Calculated properties

When orthorhombic PbSnS₂ (space group No. 38) ((001) biaxial strain, ε = +1%) is calculated with hybrid DFT (HSE06), the calculated direct band gap is 1.343 eV.
We ran PET-OMAD-S (machine-learned potential) on orthorhombic K₂O (space group No. 62) and found that its atomic volume is 19.6 A^3/atom. When K2O (Fm-3m) is measured, the volume is 22.22 Å³/atom (diffraction).
When trigonal Mg₂Ga₂Te₂Se₃ (space group No. 164) is calculated with DFT-LDA, the c44 is 13.32 GPa and the isotropic Poisson ratio (VRH) is 0.337.
We ran DFT (r2SCAN) on Cu2ZnO4 (space group I41/a) (-1.2% biaxial strain in the (001) plane) (remark: doubtful) and found that its hole effective mass m_h* harmonically averaged over directions is 3.460 m_e.